Calculated properties

| Crystal | Symmetry | System | Functional | Remark | Result | measured |
|---|---|---|---|---|---|---|
| Ruddlesden-Popper Sr₃Fe₂O₆ | I4/mmm | - | r²SCAN+U, quasi-harmonic to first order | - | αV/3 (300 K, r2SCAN+U) 11.9 ppm/K; mean linear thermal expansion coefficient from 300 to 1000 K calculated with r2SCAN+U 13.1 ppm/K; Grüneisen γ (r²SCAN+U, 300 K) 1.68; r2SCAN+U thermal pressure coefficient at 300 K 4.18 MPa/K; axial thermal expansivity αa at 300 K using r2SCAN with a Hubbard U correction 11.0 ppm/K; lattice thermal expansion coefficient (1/b)(db/dT) at 300 K from r2SCAN with a Hubbard U correction 11.0 ppm/K | linear thermal expansion coefficient 20 10⁻⁶/K (Ruddlesden-Popper, 298 to 1173 K, oxygen-excess) |
| fluorite-type MgF₂ | - | (311) facet | r²SCAN | - | surface energy σ 0.40 J/m^2 | - |
| monoclinic ZnSc₄Ga₂SnS₁₂ | P2₁ | - | HSE | - | calculated bandgap energy 2.76 eV | - |
| orthorhombic RaPdSi | Pnma | (101) facet | r²SCAN | - | workfunction 2.00 eV | - |
| αII-VO(PO₄) | - | - | r²SCAN+D4 | - | magnetization M 0.00 μB/atom | - |
| orthorhombic Pd₃As₂Se₄ | Pbca | - | GGA-PBEsol | - | bulk modulus 105 GPa | - |
| tetragonal ZrNi₂Si₂ | I4/mmm | (105) facet, ISPIN = 1 | r²SCAN | - | surface energy σ 2.09 J/m^2 | - |
| tetragonal LiFeVO₄ | P4₃22 | - | r²SCAN+U | - | bulk modulus 153 GPa | - |
| monoclinic Cr₇Se₁₂ | C2/m | - | r²SCAN | - | E_form -0.74 eV/atom | - |
| tetragonal Hf₃Zr₃Os₄Hg₃ | I4mm | - | r²SCAN | - | E_form -0.49 eV/atom | - |
| MAX-phase Mo₂GaC | - | - | r²SCAN | - | ρ 8.58 g/cc; energy relative to the most stable decomposition products 46 meV per atom; E_coh per atom 5.55 eV/atom; DOS(EF) 0.54 per eV per atom | density 8.79 g/cm³ (theoretical density from lattice parameters) |
| alpha-Mn₂V₂O₇ | P-1 | - | r²SCAN+U | the magnetic order is undecided | magnetization M 0.91 μB/atom | - |
| BaCu2O2 | I41/amd | (001) surface, on: cation | r²SCAN | - | ΔE_ads(CO) at a metal/metalloid cation site -0.54 eV | - |
| orthorhombic Co₆Pt₂Si | Cmcm | - | r²SCAN | - | cell volume per atom 12.0 Å³/atom | - |
| tetragonal Hf₂SiAs₃ | P-4m2 | (001) facet, slab: large | RPBE | - | energy of hydrogen adsorption with the revised Perdew–Burke–Ernzerhof (RPBE) functional -0.30 eV; energy of sulfur adsorption with the revised Perdew–Burke–Ernzerhof (RPBE) functional -0.23 eV; RPBE adsorption energy of H relative to that of S -0.07 eV | - |
| rhombohedral Zr₁₀Te₁₁ | R3m | ISPIN = 1 | r²SCAN | - | ρ 7.24 g/cc; E_coh per atom 4.90 eV/atom; DOS(EF) 0.494 per eV per atom | - |
| Hf3N4 | P-1 | - | GGA-PBEsol | - | calculated bandgap energy 0.70 eV | Hf3N4 (I-43d): band gap 2.05 eV (soft X-ray absorption and emission spectroscopy) |
| chalcopyrite BeSnAs₂ | I-42d | (213) facet | r²SCAN | may be polar | surface energy σ 0.96 J/m^2 | - |
| orthorhombic Rb₄Ta₅W₁₀N₂₀ | Amm2 | - | r²SCAN | - | modulus of rigidity 94 GPa; E 247 GPa | - |
| orthorhombic Ba₂GeSiN₄ | Cmc2₁ | - | r²SCAN | - | cell volume per atom 15.9 Å³/atom | - |
| orthorhombic MnFe | Pmma | (102) facet | r²SCAN | - | surface energy σ 1.98 J/m^2 | - |
| monoclinic Mo₂Te₃Se | Pm | - | r²SCAN+rVV10 | - | magnetization M 0.00 μB/atom | - |
| rhombohedral Sr₃Te₂Br₂ | R-3m | substitutional Rb impurity at the Sr site (RbSr) | the study of a defect (r²SCAN+rVV10, against HSE06's band edges, with one trapped carrier's self-interaction removed) | - | defect formation energy at mid-gap under the most favorable growth conditions 0.39 eV | - |
| triclinic Ti₂W₈Se₁₃S₁₆ | P-1 | - | r²SCAN+rVV10 | - | ρ 6.05 g/cc; energy relative to the most stable decomposition products 45 meV per atom; E_coh per atom 4.86 eV/atom | - |
| cubic KBaRhMoO₆ | F-43m | - | r²SCAN | - | modulus of rigidity 100 GPa; E 252 GPa | - |
| Rb6Cr2Se7 | C2 | - | r²SCAN+rVV10 | - | ρ 3.72 g/cc; energy relative to the most stable decomposition products 100 meV per atom; E_coh per atom 3.14 eV/atom | - |
| triclinic Ca₄Ni₄MoO₃(PO₄)(P₂O₇)₃ | P1 | - | r²SCAN+U | - | calculated minimum direct band gap 2.32 eV; calculated electronic band gap Eg with SOC included 2.32 eV | - |
| Ti2Os3Si | Cmmm | - | r²SCAN | - | calculated bandgap energy 0.00 eV | - |
| orthorhombic Sr₅NiPd₂Zn₂ | Pnma | - | r²SCAN | - | modulus of rigidity 17 GPa; E 43 GPa | - |
| triclinic Bi₈In₃IrTa₃SbO₂₈ | P1 | (011) facet | r²SCAN | may be polar | surface energy σ 0.83 J/m^2 | - |
| Ti9O2N8 | C2/m | - | r²SCAN | - | bulk modulus 259 GPa | - |
| trigonal PbCoMnF₆ | P312 | - | HSE | the magnetic order is undecided | maximum magnetic moment on an individual atom 4.28 μ_B; volume magnetization μ0M 0.00 T; energy gain of the FM state over the most stable alternative spin configuration 0.0 meV per magnetic atom | - |